Computed values

Within GGA-PBE, the (0001) face of ilmenite-type nickel titanate (t<sub>film</sub> = 9.2 Å) is found to have an E<sub>surf</sub> of 0.7 J/m².

The (110) face of fcc actinium (t<sub>film</sub> = 5.9 Å) was studied in r2SCAN meta-GGA, where its work function equals 2.6 eV.

Within GGA-PBE, the (10-10) surface of Sc2AlN3 (space group P-3m1) (10.8 Å film) is found to have a calculated energy gap of 1.0 eV.

Within DFT-LDA, the (100) face of gallium antimonide (space group I-4m2) (t<sub>film</sub> = 21.8 Å) (remark: doubtful) is found to have a near-Fermi-level density of states (DOS, window half-width ≈ 0.2 eV) of 0.372 states/eV per atom.

tellurium (space group Pm-3m) was studied in GGA-PBE, where its volume equals 33 Å3/atom. Measurements on Te (P3121) find a volume of 33.99 Å³/atom (diffraction).

A 2D form of ordered GaTe<sub>0.5</sub>Se<sub>0.5</sub> (space group Cm) (layer number N = 1) was studied in PBE+D3(BJ), where its average nearest-neighbor distance equals 2.513 Å, its vertical height h between the lowest and highest atoms equals 3.443 Å, its unit cell dimension a equals 3.932 Å and its unit-cell parameter b equals 9.892 Å.

Within GGA-PBE, the (11-20) face of TaWN<sub>2</sub> (space group P-6m2) (t<sub>film</sub> = 4.4 Å) is found to have a work function of 4.0 eV.

LiLaSb<sub>2</sub> (space group P4/nmm) was studied in SevenNet-0 (machine-learned potential), where its min. optical phonon freq. at Γ (imag. as negative) equals 37.84 cm⁻¹.

Within HSE06@PBE, ordered MgS<sub>0.5</sub>Se<sub>0.5</sub> (space group I-4m2) is found to have a calculated max. energy gap near E<sub>F</sub> of 3.618 eV and a calculated E<sub>LUMO</sub> − E<sub>HOMO</sub> of 3.618 eV.

Within GGA-PBEsol, InScZnO<sub>4</sub> (space group R3m) is found to have a unit cell dimension a of 3.392 Å, a unit-cell edge length c of 26.36 Å, a mass per unit volume of 5.482 g/cm³, an average nearest-neighbor distance of 2.025 Å and a minimum atomic pair distance r<sub>min</sub> of 1.959 Å.

Zr<sub>2</sub>TiSi<sub>3</sub>O<sub>12</sub> (space group P2) was studied in SCAN (remark: doubtful: it includes the strain energy of another functional's geometry), where its ΔH<sub>f</sub> equals -3.3 eV per atom.

Within optB88-vdW, MnFeCoPd<sub>3</sub>Ni<sub>6</sub> (space group Pm) is found to have a magnetic moment of 1.1 Bohr magnetons per atom.

Within HSE06@PBE, a 2D form of rhombohedral germanium selenide (space group R3m) (2 ML) is found to have a calculated direct band gap of 2.085 eV. When GeSe (Pnma) is measured, the smallest direct gap is 1.52 eV (nanostructure, 4 layers, diffuse reflectance).

Ga incorporated on the Si sublattice in 3R-calcium disilicide (space group R-3m) (1 in every 32 substituted) was studied in r2SCAN meta-GGA, where its substitutional energy equals 0.0 eV.

A (110) film of TiZn (about 9 Å thick, with Pd for the outermost Zn) was studied in GGA-PBEsol, where its near-Fermi-level density of states (DOS, window half-width ≈ 0.2 eV) equals 0.887 states/eV per atom.

CoPt (space group R-3m) was studied in DFT-LDA, where its magnetic moment equals 1.0 Bohr magnetons per atom. In the lab, CoPt (tetragonal, P4/mmm) shows a saturation moment per atom of 1.18 μB (low temperature).

LiZn<sub>3</sub> (space group P6<sub>3</sub>/mmc) was studied in GGA-PBEsol (remark: doubtful), where its near-Fermi-level density of states (DOS, window half-width ≈ 0.4 eV) equals 0.217 states/eV per atom.

cubic boron arsenide (space group F-43m) was studied in GLLB-SC, where its calculated direct band gap equals 3.844 eV. As measured, BAs (F-43m) has a smallest direct gap of 4.12 eV (298 K, ellipsometry).

Within PET-MAD-S 1.6+D3(BJ) (machine-learned potential), Ga3Al3As2PSb3 (space group P31m) is found to have a B<sub>0</sub> of 64 GPa.

Within HSE06@PBE, a 2D form of skippenite (Bi<sub>2</sub>Se<sub>2</sub>Te) (space group R-3m) (3 ML) is found to have an E<sub>vac</sub> − E<sub>VBM</sub> of 5.7 eV.

KInS2 (space group R-3m) was studied in GLLB-SC, where its calculated direct band gap equals 4.029 eV.

Within GGA-PBE, calcium zirconium sulfide (space group Pnma) (remark: doubtful: it includes the strain energy of another functional's geometry) is found to have a ΔH<sub>f</sub> of -1.8 eV per atom.

The (110) face of CsCl-type ZrOs (t<sub>film</sub> = 9.3 Å) was studied in r2SCAN meta-GGA, where its E<sub>surf</sub> equals 2.6 J/m².

Li2O (space group Fm-3m) was studied in GGA-PBEsol, where its G<sub>Hill</sub> equals 71.49 GPa, its aggregate Young's modulus Y (VRH) equals 167.3 GPa, its c<sub>11</sub> equals 209.4 GPa, its c<sub>12</sub> equals 22.06 GPa, its c<sub>44</sub> equals 59.61 GPa and its ν (Hill average) equals 0.170. Experiment gives it a Young's modulus of 140 GPa (ceramic), a C11 of 202 GPa (300 K, inelastic neutron scattering), a C12 of 21.5 GPa (300 K, inelastic neutron scattering) and a C44 of 59 GPa (300 K, inelastic neutron scattering).

Within PET-MAD-S 1.6 (machine-learned potential), ordered TiSi<sub>0.5</sub>Sn<sub>0.5</sub> (space group Pmn2<sub>1</sub>) (remark: without LO-TO splitting) is found to have an ω<sub>max</sub>(Γ) of 356 cm⁻¹.

Within TPSS, a 2D form of ordered Hf<sub>0.5</sub>Zr<sub>0.5</sub>Se<sub>2</sub> is found to have an E<sub>vac</sub> − E<sub>VBM</sub> of 5.7 eV.

Mo<sub>2</sub>CoS<sub>4</sub> (space group C2/m) was studied in GGA-PBEsol, where its near-Fermi-level density of states (DOS, window half-width ≈ 0.2 eV) equals 0.535 states/eV per atom.

A 2D form of alpha-tin selenide (space group Pnma) (layer number N = 1) was studied in DFT-LDA, where its E<sub>vac</sub> − E<sub>VBM</sub> equals 4.6 eV. Measurements on SnSe (orthorhombic (GeS-type, Pnma)) find an ionisation energy of 4.92 eV ((100) face, XPS secondary cut-off).

Zn incorporated on the Tl sublattice in TlIn (space group R-3m) (1 in every 16 substituted) was studied in LAK (remark: doubtful), where its near-Fermi-level density of states (DOS, window half-width ≈ 0.4 eV) equals 0.642 states/eV per atom.

Within r2SCAN+D3(BJ), a sheet of W3MoS7Te (space group Cm) (2 layers) is found to have a cleavage energy of 0.5 J/m².

ordered Ga<sub>0.5</sub>Al<sub>0.5</sub>As (space group Cm) was studied in revPBE+D3(BJ), where its calculated energy gap equals 1.2 eV.

Within GGA-PBE, W incorporated on the Mo sublattice (site 1 of 2) in molybdenum mononitride (space group P6<sub>3</sub>/mmc) (1 in every 16 substituted) is found to have a substitutional energy of 0.2 eV.